DFT results

formula, space group, case, theory, remark, average volume per atom [Å3/atom], measured
tetragonal RbLi2F3, No. 139, -, PET-MAD-S 1.6 (machine-learned potential), -, 12.1, -
tetragonal Ca2HgNSb, No. 123, -, HSE06, -, 21.8, -
hexagonal FeCN2, No. 187, -, r²SCAN, -, 10.3, "FeCN2 (P63/mmc): volume = 10.87 Å³/atom (293 K, diffraction)"
MnNi2, Fd-3m, -, PET-OMat-S (machine-learned potential), not the ground state, 12.2, -
orthorhombic ordered ZrAl0.5In0.5, No. 47, -, LDA, -, 19.6, -
tetragonal AuGaTe2, No. 122, "ε_[110] = +2.4%, uniaxial", r2SCAN0, -, 29.7, -
hexagonal V2InC, No. 194, -, r²SCAN, -, 13.2, -
rhombohedral WMo6, No. 166, -, PET-OMat-S (machine-learned potential), -, 15.8, -